Calculated properties

We ran HSE06 on monoclinic Lu$_{3}$HfPd$_{4}$ (Cm) (uniaxial strain ∥ [001]: +1.6%) and found that its electronic density of states near the Fermi level (within about 0.2 eV) is 0.455 states/eV per atom, its energy difference ΔE with respect to the unstrained lattice is 1.549 meV per atom and its axial stress under uniaxial loading (tensile positive) is 1.532 GPa. We ran SCAN+rVV10 on orthorhombic Sr$_{2}$Zn$_{2}$Al (Immm) and found that its electronic density of states near the Fermi level (within about 0.2 eV) is 0.554 states/eV per atom. We ran r²SCAN on hexagonal Ni$_{3}$In$_{2}$Sn (P6/mmm) and found that its electronic density of states near the Fermi level (within about 0.2 eV) is 0.538 states/eV per atom, its polarization-averaged intraband plasma energy is 5.084 eV, its basal-plane Drude plasma energy ħω_p is 3.689 eV, its Drude plasma frequency for light polarized along c is 7.093 eV, its orientation-averaged ρλ product is 11.88 10⁻¹⁶ Ω m² and its resistivity–mean free path product in the basal plane is 17.37 10⁻¹⁶ Ω m². When Sn3PbSi2 (Imm2) (+2.4% biaxial strain in the (100) plane) is calculated with PBEsol+D3, the electronic density of states near the Fermi level (within about 0.2 eV) is 0.142 states/eV per atom. When orthorhombic Y$_{2}$CoRu$_{3}$P$_{4}$ (C222) ((001) in-plane biaxial strain of +2%, no out-of-plane cell relaxation) is calculated with r²SCAN+SOC, the electronic density of states near the Fermi level (within about 0.2 eV) is 0.518 states/eV per atom. We ran HSE06 on tetragonal CoNi$_{2}$Ga$_{3}$ (P4/mmm) (4 GPa) and found that its electronic density of states near the Fermi level (within about 0.2 eV) is 0.237 states/eV per atom. We ran LDA on rhombohedral NiAg (R-3m) and found that its electronic density of states near the Fermi level (within about 0.2 eV) is 1.186 states/eV per atom, its mean carrier speed at the Fermi energy is 2.552 10⁵ m/s, its spin polarization near the Fermi level is -70.51 % and its maximum local spin moment is 0.571 μ_B. When orthorhombic WB (uniaxial strain ∥ [010]: +2.4%) is calculated with r²SCAN+rVV10, the electronic density of states near the Fermi level (within about 0.2 eV) is 0.391 states/eV per atom and the mean carrier speed at the Fermi energy is 6.920 10⁵ m/s. We ran r²SCAN+rVV10 on tetragonal BaCrNiAs$_{2}$ (I-4m2) (remark: doubtful) and found that its electronic density of states near the Fermi level (within about 0.2 eV) is 0.325 states/eV per atom, its spin polarization near the Fermi level is 96.52 % and its maximum local spin moment is 2.833 μ_B. When fluorite-type LaH$_{2}$ (Fm-3m) ((110) in-plane biaxial strain of +3%, no out-of-plane cell relaxation) is calculated with r²SCAN+D4, the electronic density of states near the Fermi level (within about 0.2 eV) is 0.317 states/eV per atom, the mean carrier speed at the Fermi energy is 5.176 10⁵ m/s, the polarization-averaged intraband plasma energy is 3.851 eV, the orientation-averaged ρλ product is 17.91 10⁻¹⁶ Ω m², the energy difference ΔE with respect to the unstrained lattice is 12.78 meV per atom and the ⟨σ$_{∥}$⟩ (tension positive) is 4.295 GPa. As measured, LaH2 (Fm-3m) has a plasma energy of 3.88 eV (film, ellipsometry). We ran vdW-DF-C09 on tetragonal CaN$_{2}$ (I4/mmm) and found that its electronic density of states near the Fermi level (within about 0.2 eV) is 0.441 states/eV per atom, its mean carrier speed at the Fermi energy is 5.535 10⁵ m/s, its polarization-averaged intraband plasma energy is 5.579 eV, its basal-plane Drude plasma energy ħω_p is 4.623 eV, its Drude plasma frequency for light polarized along c is 7.116 eV and its orientation-averaged ρλ product is 9.708 10⁻¹⁶ Ω m². We ran vdW-DF3-opt1 on orthorhombic RuB$_{2}$ (under biaxial strain of +0.5% in the (100) plane) and found that its electronic density of states near the Fermi level (within about 0.2 eV) is 0.211 states/eV per atom, its energy difference ΔE with respect to the unstrained lattice is 0.822 meV per atom and its ⟨σ$_{∥}$⟩ (tension positive) is 3.304 GPa. When orthorhombic Nb$_{2}$Pd$_{3}$ (Immm) (uniaxial strain ∥ [010]: +1.5%) is calculated with HSEsol+SOC, the electronic density of states near the Fermi level (within about 0.2 eV) is 0.580 states/eV per atom. We ran LDA on orthorhombic NbRuPtCu (Pmmm) and found that its electronic density of states near the Fermi level (within about 0.2 eV) is 0.247 states/eV per atom and its mean carrier speed at the Fermi energy is 5.011 10⁵ m/s. We ran PBEsol on tetragonal SrCuIrGe$_{2}$ (I-4m2) and found that its electronic density of states near the Fermi level (within about 0.2 eV) is 0.514 states/eV per atom, its G$_{H}$ is 37.32 GPa, its Hill-averaged Young's modulus is 98.45 GPa, its elastic stiffness c11 is 156.3 GPa, its elastic stiffness c12 is 50.26 GPa and its elastic stiffness c13 is 70.34 GPa. When fcc Cu is calculated with PBEsol, the electronic density of states near the Fermi level (within about 0.2 eV) is 0.296 states/eV per atom, the mean carrier speed at the Fermi energy is 10.96 10⁵ m/s, the G$_{H}$ is 58.58 GPa, the Hill-averaged Young's modulus is 157.1 GPa, the elastic stiffness c11 is 204.4 GPa and the elastic stiffness c12 is 144.6 GPa. As measured, it has a shear modulus of 44 GPa (approximate value), a Young's modulus of 124 GPa (wire), a C11 of 176.2 GPa (fcc) and a C12 of 123 GPa (fcc, single crystal, 298 K). We ran HSE06 on orthorhombic Nb$_{2}$Pd (Fmmm) (under biaxial strain of +0.5% in the (100) plane) and found that its electronic density of states near the Fermi level (within about 0.2 eV) is 0.550 states/eV per atom, its mean carrier speed at the Fermi energy is 6.261 10⁵ m/s, its energy difference ΔE with respect to the unstrained lattice is 0.417 meV per atom and its ⟨σ$_{∥}$⟩ (tension positive) is 0.801 GPa. We ran r²SCAN on Sc3PtGa5 (P-62m) and found that its electronic density of states near the Fermi level (within about 0.2 eV) is 0.228 states/eV per atom. When tetragonal RuPt (P4/mmm) (constrained to the FePt lattice) is calculated with r²SCAN, the electronic density of states near the Fermi level (within about 0.2 eV) is 1.261 states/eV per atom and the mean carrier speed at the Fermi energy is 5.205 10⁵ m/s. We ran TASK on In2B3P5 (Imm2) (on the lattice of Ga2B3P5) and found that its electronic density of states near the Fermi level (within about 0.2 eV) is 0.040 states/eV per atom. We ran AM05 on tetragonal AlSc$_{3}$Ru$_{2}$ (P4/mmm) and found that its electronic density of states near the Fermi level (within about 0.2 eV) is 0.503 states/eV per atom. We ran r²SCAN on tetragonal HfGa$_{2}$Al$_{3}$ (P-4m2) and found that its electronic density of states near the Fermi level (within about 0.2 eV) is 0.344 states/eV per atom. When tetragonal HfPd$_{6}$Zn (P4/mmm) (under biaxial strain of +1.5% in the (001) plane) is calculated with LDA, the electronic density of states near the Fermi level (within about 0.2 eV) is 0.780 states/eV per atom, the energy difference ΔE with respect to the unstrained lattice is 3.115 meV per atom and the ⟨σ$_{∥}$⟩ (tension positive) is 2.413 GPa. We ran LDA (VWN) on trigonal Ru$_{3}$CuAl$_{2}$ (P3m1) and found that its electronic density of states near the Fermi level (within about 0.2 eV) is 0.903 states/eV per atom. When orthorhombic ordered Zr$_{0.25}$Ti$_{0.75}$C (Cmmm) is calculated with LAK, the electronic density of states near the Fermi level (within about 0.2 eV) is 0.125 states/eV per atom. When tetragonal TiNb$_{2}$Rh$_{3}$ (P4/mmm) is calculated with r²SCAN, the electronic density of states near the Fermi level (within about 0.2 eV) is 0.697 states/eV per atom. When orthorhombic Rh$_{2}$Ni$_{3}$ (Immm) is calculated with r²SCAN, the electronic density of states near the Fermi level (within about 0.2 eV) is 0.964 states/eV per atom, the spin polarization near the Fermi level is -62.56 % and the maximum local spin moment is 0.955 μ_B. We ran r²SCAN+rVV10 on tetragonal Zr$_{5}$Cr (P4/mmm) and found that its electronic density of states near the Fermi level (within about 0.2 eV) is 1.220 states/eV per atom, its spin polarization near the Fermi level is -18.94 % and its maximum local spin moment is 2.811 μ_B. When trigonal Hf$_{3}$SSe$_{4}$Te (P3m1) (uniaxial strain ∥ [11-20]: +0.5%) is calculated with vdW-DF3-opt1, the electronic density of states near the Fermi level (within about 0.2 eV) is 0.190 states/eV per atom. We ran HSE06 on tetragonal MoIr (P4/mmm) (constrained to the VIr lattice) and found that its electronic density of states near the Fermi level (within about 0.2 eV) is 0.324 states/eV per atom and its mean carrier speed at the Fermi energy is 10.23 10⁵ m/s. When CoPdP (P4/nmm) is calculated with LDA, the electronic density of states near the Fermi level (within about 0.2 eV) is 0.234 states/eV per atom. We ran LAK on hexagonal Pd$_{2}$Ge (under biaxial strain of -3% in the (0001) plane) and found that its electronic density of states near the Fermi level (within about 0.2 eV) is 0.244 states/eV per atom, its energy difference ΔE with respect to the unstrained lattice is 11.37 meV per atom and its ⟨σ$_{∥}$⟩ (tension positive) is -3.538 GPa.